Computed values

NaTaN2 in R-3m, no. 166 (P = 5 GPa) was studied in HSE06@PBE, where its calculated min. direct gap equals 3.186 eV.

Within HSE06, Ag2ZnSiO4 in Pc, no. 7 (+1% axial strain along [001] at fixed cross-section) is found to have a calculated min. direct gap of 2.302 eV, a strain energy of 0.603 meV/atom and a longitudinal stress in uniaxial tension (+) or compression (−) of 1.458 GPa.

Sr2MgSe3 in P-3m1, no. 164 was studied in DD-r2SCANH, where its calculated min. direct gap equals 4.026 eV.

Within HSE06, CaZn3SeTe3 in R3m (+1.6% biaxial strain in the (0001) plane, other dimensions held) is found to have a calculated min. direct gap of 2.124 eV.

InAlSb2 in P-4m2 (+1.6% biaxial strain in the (001) plane) was studied in DD-RSH-CAM (remark: doubtful: the k-mesh, or the interpolation on it, may be too coarse), where its calculated min. direct gap equals 0.913 eV.

SnSi3O8 in Cmmm, no. 65 was studied in DD-r2SCANH, where its calculated min. direct gap equals 6.970 eV.

ZnCd2C3N6 in C2/m (+2% biaxial strain in the (010) plane, other dimensions held) was studied in DD-RSH-CAM, where its calculated min. direct gap equals 4.544 eV.

CuAu-ordered CuInS2 in P-4m2 (+3% biaxial strain in the (100) plane, other dimensions held) was studied in SCAN (remark: doubtful: the gap is so narrow that the bands may be crossed or inverted), where its calculated min. direct gap equals 0.033 eV. As measured, unstrained CuInS2 (I-42d) has a band gap of 1.55 eV (bulk).

Within optB88-vdW, Cu2Al2SeSTe2 in C2, no. 5 (uniaxial strain ε = +3% along [010]) is found to have a calculated min. direct gap of 0.694 eV.

BiNbO4 in Cmc21, no. 36 ((001)-plane biaxial strain: +1%) was studied in LDA, where its calculated min. direct gap equals 2.712 eV. Measurements on unstrained BiNbO4 (P-1) find a band gap of 3.36 eV (powder, diffuse reflectance).

Ca3Sb2S4Te2 in R-3m was studied in HSE06, where its calculated min. direct gap equals 1.550 eV.

BiOF in R-3m was studied in N12, where its calculated min. direct gap equals 3.406 eV. As measured, BiOF (P4/nmm) has a band gap of 3.4 eV.

Within PBE0, Ga3AlAsSb3 in Pmm2 is found to have a calculated min. direct gap of 1.535 eV.

Within LDA, KAg3ZrSe4 in P-43m (-0.8% uniaxial strain along [110]) is found to have a calculated min. direct gap of 1.548 eV.

InGa3P2Sb2 in P-4m2, no. 115 was studied in AM05 (remark: doubtful: the gap is so narrow that the bands may be crossed or inverted), where its calculated min. direct gap equals 0.045 eV.

rock-salt CdS in Fm-3m was studied in PBEsol+D3(BJ)+SOC (remark: doubtful: the gap is so narrow that the bands may be crossed or inverted), where its calculated min. direct gap equals 1.561 eV. In experiments on CdS (P63mc), the band gap is 2.42 eV (bulk).

BaAg2TiF8 in P2/m, no. 10 (P = 8 GPa) was studied in PBEsol, where its calculated min. direct gap equals 1.738 eV.

Within WC, Mg3ZnO4 in P3m1, no. 156 is found to have a calculated min. direct gap of 2.089 eV.

Sr2ZnO3 in Pnma, no. 62 ((100)-plane biaxial strain: +2%) was studied in HSE06, where its calculated min. direct gap equals 4.135 eV.

SnSiGe2 in P-4m2, no. 115 was studied in PBE0 (remark: doubtful), where its calculated min. direct gap equals 1.386 eV.

Ba2SrCl6 in P-62m was studied in r2SCAN, where its calculated min. direct gap equals 4.913 eV.

Within r2SCANh, delafossite AgInO2 in R-3m (+2% uniaxial strain along [11-20], other dimensions held) is found to have a calculated min. direct gap of 2.318 eV. Measurements on unstrained AgInO2 (3-layer polytype, R-3m) find a smallest direct gap of 3.0 eV (powder, diffuse reflectance).

Within N12-SX, CsAsN2 in Fd-3m, no. 227 is found to have a calculated min. direct gap of 1.571 eV.

SnO2 in Pmn21, no. 31 was studied in HSE06, where its calculated min. direct gap equals 2.673 eV. In the lab, SnO2 (tetragonal, P42/mnm) shows a band gap of 3.6 eV.